First-principles data

When VBaN2 [No. 64] is calculated with HSE06, on r2SCAN's cells, the HSE06 gap's slope with pressure is -3.6 meV per GPa and the slope of the HSE06 band gap with the logarithm of the volume is 0.34 eV.

When a (1 1 1)-oriented surface of dimorphite (As4S3) [No. 62] is calculated with r2SCAN+D4, the surface energy is 0.15 J/m2.

We ran DFT (HSE06) on MoTaO5 [No. 15] and found that its band gap of the HSE06 run from which G0W0 starts is 1.48 eV.

When KClO2 [No. 63] is calculated with r2SCAN, the volume is 17.9 Å³/atom. Experiment gives it a volume of 18.07 Å³/atom (293 K, diffraction).

We ran r2SCAN's harmonic phonons, and in part a learned potential's expansion of a structure that it relaxed and DFT didn't on AlZn2CuSe4 [No. 121] and found that its zero-point shift of the gap, with r2SCAN's phonons is -81 meV, its shift of the gap at 300 K from the static crystal's, with r2SCAN's phonons is -152 meV and its change of the gap with temperature near 300 K, with r2SCAN's phonons is -0.369 meV/K.

When Ca3Si8P14 [No. 14] is calculated with diffusion Monte Carlo on cohesion (with LDA's fixed nodes, against r2SCAN), the correction by diffusion Monte Carlo to the cohesive energy is -0.08 eV per atom.

When Ir7Fe [No. 225] (double counting: fixed, kelvin: 600) is calculated with r2SCAN+DMFT at 600 K with a fixed double counting, paramagnetic, the paramagnet's gap by DMFT is 0.0 eV and the largest instantaneous local moment along one axis by DMFT is 2.09 μB.

We ran DD-r2SCANH with spin-orbit coupling on Cd7HgTe8 [No. 216] and found that its calculated band gap is 1.20 eV.

We ran r2SCAN+rVV10 on BiHgSb [No. 12] and found that its net moment is 0.00 μB/atom.

We ran optB86b-vdW on AgHf [No. 129] and found that its volume is 19.1 Å³/atom.

When In5Ir9B4 [No. 189] is calculated with r2SCAN, the shear modulus is 86 GPa and the Young's modulus is 226 GPa.

We ran r2SCAN+rVV10 on C2H6SeSCl2 [No. 4] and found that its net moment is 0.00 μB/atom.